DFT results

TiVInC (P63mc) by DFT-HSE06 → lowest optical phonon frequency at Γ (imaginary shown as negative) 67.88 cm^-1
CsAuF6 (R-3), -1% biaxial strain in the (10-10) plane by SevenNet-l3i5 (machine-learned potential) → E(ε) − E(0) 0.306 meV atom⁻¹, mean in-plane stress σ∥ (positive = tensile) -0.250 GPa
CuSrTeF (P4/nmm, No. 129) by r²SCANh → calculated direct band gap 2.514 eV
ZrGeO4 (I41/a), at 5 GPa by PET-OMAD-S (machine-learned potential) → arithmetic mean of the Voigt and Reuss shear moduli 93.74 GPa, E_VRH 248.8 GPa, elastic modulus C11 422.3 GPa, elastic modulus C12 188.6 GPa, elastic modulus C13 150.6 GPa, elastic modulus C33 353.2 GPa
ZrHfSe2Te2 (P-3m1, No. 164), ε_biax = +1% in the (0001) plane by optB88-vdW → electronic DOS in a window of about ±0.2 eV centered on the Fermi energy 0.265 states/eV per atom, E(ε) − E(0) 1.943 meV atom⁻¹, mean in-plane stress σ∥ (positive = tensile) 1.092 GPa
β-beryllium monoxide, ε_biax = +4.5% in the (110) plane by DFT-r2SCAN → V/N 7.6 Å³/atom; vs measured: unstrained BeO (P42/mnm): volume 6.97 Å³/atom (diffraction)
Ga2Al2P2AsSb (Pmm2, No. 25) by PET-MAD-S 1.6+D3(BJ) (machine-learned potential) → ΔHf -0.44 eV per atom
MoMgSrBaO6 (F-43m, No. 216) by DFT-PBEsol (remark: without LO-TO splitting) → highest phonon wavenumber at q = 0 (without LO–TO splitting) 803 cm^-1
Co2PdSi2 (cobalt palladium silicide) (P4/mbm, No. 127) by GAM → electronic DOS in a window of about ±0.2 eV centered on the Fermi energy 0.607 states/eV per atom
intermetallic Sr2CuGa (R3m, No. 160) by DFT-r2SCAN → electronic DOS in a window of about ±0.2 eV centered on the Fermi energy 0.781 states/eV per atom, ħω_p (directional average) 3.030 eV, ħω_p,ab 3.308 eV, Drude ħω_p (c-axis component) 2.381 eV, direction-averaged ρλ 24.75 10⁻¹⁶ Ω m², ab-plane ρ × λ 22.99 10⁻¹⁶ Ω m²
Ca2Au3Ga (Pmm2) by PET-OMat-S (machine-learned potential) → arithmetic mean of the Voigt and Reuss shear moduli 19.38 GPa, E_VRH 52.06 GPa, Hill-averaged Poisson ratio 0.343, longitudinal sound velocity vl (polycrystalline) 3.010 km/s, speed of sound (shear waves, polycrystal) 1.472 km/s, Debye temperature from elastic constants 173.3 K
HfP2 (hafnium diphosphide) (P4/nmm, No. 129) by SevenNet-l3i5 (machine-learned potential) → V/N 16.2 Å³/atom
ZrTiSnSe6 (zirconium titanium tin selenide) (P3m1, No. 156), uniaxial strain ∥ [0001]: +0.5% by GAM (remark: doubtful: the gap is so narrow that the bands may be crossed or inverted) → calculated direct band gap 0.206 eV
intermetallic FeBi2 (Pnnm, No. 58) by MACE-MPA-0 (machine-learned potential) (remark: doubtful: it relaxed to a cell whose proportions differ from the given one's by over 8%) → arithmetic mean of the Voigt and Reuss shear moduli 29.50 GPa, E_VRH 74.74 GPa, Hill-averaged Poisson ratio 0.267, longitudinal sound velocity vl (polycrystalline) 2.940 km/s, speed of sound (shear waves, polycrystal) 1.658 km/s, Debye temperature from elastic constants 189.2 K
hexagonal cadmium(II) sulfide, [0001], [1-100] shear strain component = +2.25% by vdW-DF-cx → E(ε) − E(0) 0.505 meV atom⁻¹, τ 0.301 GPa
Ti2NbZn (Fm-3m) by DFT (LDA) → V/N 15.3 Å³/atom
A15 AuV3, ε_biax = -2.4% in the (001) plane by OFR2 → V/N 13.5 Å³/atom; vs measured: unstrained AuV3 (Pm-3m): volume 15.57 Å³/atom (diffraction)
intermetallic La4Mg3Ga (R-3m, No. 166), +3% [1-100] uniaxial strain, lateral dimensions fixed by MACE-MPA-0 (machine-learned potential) → E(ε) − E(0) 5.734 meV atom⁻¹, stress along the uniaxial loading direction (positive for tension) 1.981 GPa
AlBN2 (Pmc21) by M05 → calculated direct band gap 7.080 eV
GaHgAsS (R3m, No. 160) by DFT-PBEsol → K0 64 GPa
LiBeAs (lithium beryllium arsenide) (P63mc, No. 186) by PET-OMAD-S (machine-learned potential) → lowest optical phonon frequency at Γ (imaginary shown as negative) 137.3 cm^-1
ZnTe (F-43m) by DFT-r2SCAN → V/N 28.5 Å³/atom; vs measured: volume 28.22 Å³/atom (diffraction)
TaWAu8 (Cmmm) by DFT-r2SCAN → lowest optical phonon frequency at Γ (imaginary shown as negative) 40.97 cm^-1
PbSe2 (Pa-3), +1.2% biaxial strain in the (111) plane by DFT (LDA) → calculated direct band gap 0.470 eV